Computed values

Formula; Symmetry; System; Theory; Remark; Result; measured
MoTa₂NbC₄; #25; at p = 5 GPa; r2SCAN meta-GGA; -; N(E) within ~0.2 eV of EF 0.576 states/eV per atom; -
NaLiGe2Ta2O10; C2; -; DFT (PBEsol); -; "minimum first-shell distance around Ta 1.947 angstrom; longest Ta–neighbour distance in the first coordination sphere 2.015 angstrom"; -
Ca₃Mn₂O₇; #63; -; B3LYP; -; largest on-site spin moment 2.776 μB; -
Er2YMn2Ge2; Pbcm; -; DFT (PBE); -; "unit-cell edge length a 5.898 angstrom; lattice parameter b 7.565 angstrom; unit-cell parameter c 13.00 angstrom"; -
In₃Ga₅Te₃Se₅; #156; (11-20)-plane biaxial strain: +1.6%; PBE+D3(BJ); -; "unit-cell edge length a 4.020 angstrom; unit-cell parameter c 33.45 angstrom; ρ 5.279 g/cc; nearest-neighbor distance averaged over all atoms 2.595 angstrom; minimum first-shell distance around Se 2.539 angstrom; longest Se–neighbour distance in the first coordination sphere 2.665 angstrom"; -
zirconium silicate; #216; -; DFT (PBEsol); -; static dielectric constant κ 4.2; ZrSiO4 (phase not stated): static permittivity = 12.5 (approximate value)
ZrSi₃O₈; #10; -; DFT (PBE); -; average of the 6 shortest interatomic distances from the Zr site 2.066 angstrom; -
ReMoS₄; -; free-standing 2D crystal; MS2; -; N(E) within ~0.2 eV of EF 0.477 states/eV per atom; -
YAl₂N₃; #36; -; DFT (PBEsol); -; "unit-cell edge length a 10.12 angstrom; lattice parameter b 5.747 angstrom; unit-cell parameter c 5.106 angstrom; ρ 4.134 g/cc; nearest-neighbor distance averaged over all atoms 1.948 angstrom; minimum first-shell distance around Y 2.248 angstrom"; -
Zn2SnGeO6; R3; -2% biaxial strain in the (0001) plane; DFT (PBE); -; volume per atom 10.8 Å3/atom; -
beta-Mg3As2; P-3m1; -; BLYP+D3(BJ); -; "polycrystalline shear modulus in the Voigt-Reuss-Hill approximation 32.41 GPa; aggregate Young's modulus Y (VRH) 83.21 GPa; C11 116.5 GPa; C12 56.72 GPa; C13 30.77 GPa"; -
L12 MnPt3; Pm-3m; -; SevenNet-l3i5 (machine-learned potential); -; volume per atom 15.2 Å3/atom; volume = 14.83 Å³/atom (diffraction)
wurtzite magnesium oxide; #186; (10-10)-plane biaxial strain: +1%; GW (G₀W₀@PBE); -; calculated bandgap energy 5.51 eV; unstrained MgO (magnesia, Fm-3m): band gap = 7.8 eV
AlB5N3P3; P3m1; -; rev-vdW-DF2; -; volume per atom 11.0 Å3/atom; -
Hf2Ti2CrN5; Imm2; -; DFT-LDA; -; "N(E) within ~0.2 eV of EF 0.426 states/eV per atom; spin polarisation near the Fermi level 0.07 %"; -
HfWN₂; #174; -; DFT (PBEsol); doubtful: it includes the strain energy of another functional's geometry; formation energy from the elements -1.19 eV/atom; -
dinickel germanide; #194; constrained to the Pd₂Ge lattice; DFT-LDA; -; calculated bandgap energy 0.00 eV; -
Al₂PAs; #156; -; r2SCAN meta-GGA; -; "polycrystalline shear modulus in the Voigt-Reuss-Hill approximation 46.83 GPa; aggregate Young's modulus Y (VRH) 118.2 GPa; C11 151.8 GPa; C12 55.91 GPa; C13 39.00 GPa"; -
SnPbS2; P4/mmm; -; PET-OMAD-S (machine-learned potential); -; formation energy from the elements -0.50 eV/atom; -
Ba₂LaNbO₆; #12; -; DFT (PBE); -; "minimum first-shell distance around Ba 2.716 angstrom; longest Ba–neighbour distance in the first coordination sphere 2.840 angstrom"; -
lanthanum dicarbide; #139; constrained to the YC₂ lattice; r2SCAN meta-GGA; -; "N(E) within ~0.2 eV of EF 0.253 states/eV per atom; ⟨vF⟩ 8.891 10⁵ m/s"; -
Fe₂CoPd; #10; -; DFT (PBE); -; volume per atom 12.7 Å3/atom; -
Sc2ZnSe4; Fd-3m; -; PET-OMat-S (machine-learned potential); -; formation energy from the elements -1.40 eV/atom; -
SiAl₇; #123; -; PET-OMAD-S (machine-learned potential); -; formation energy from the elements 0.04 eV/atom; -
Ni₃Ag₃Al₂; #25; (001)-plane biaxial strain: +2%; DFT (PBE); -; "N(E) within ~0.2 eV of EF 0.599 states/eV per atom; E_strain 5.484 meV/atom; average in-plane stress (tensile positive) 3.074 GPa"; -
Rb₂KAlF₆; #225; -; DFT (PBEsol); -; calculated minimum direct energy gap 6.613 eV; -
TaNb₅C₆; #25; -; DFT (PBE); -; N(E) within ~0.4 eV of EF 0.726 states/eV per atom; -
CeCuSn; #186; constrained to the CeAgSn lattice; PBE+D3; -; net spin moment 0.32 Bohr magnetons per atom; unstrained CeCuSn (P63mc): saturation moment per atom = 0.3333 μB (in a saturating field, 5 K, VSM magnetisation at 80 kOe)
antimony selenide; #62; ε_[001] = -1%, uniaxial; PBE+D3(BJ); -; calculated minimum direct energy gap 0.797 eV; unstrained Sb2Se3 (orthorhombic, Pnma): smallest direct gap = 1.17 eV (298 K)
PbGeO2; P4mm; -; PBE0@PBE; -; calculated bandgap energy 2.32 eV; -
vacancy-ordered double perovskite Rb₂MoCl₆; -; -; DFT (PBE); -; frequency of the lowest Γ-point optical mode (negative values denote imaginary frequencies) 27.25 cm^-1; -
silica; #15; ε_[100] = -2.25%, uniaxial; PW91; -; calculated minimum direct energy gap 5.917 eV; unstrained SiO2 (P42/mnm): optical gap = 8.75 eV (single crystal, 290 K, optical absorption threshold)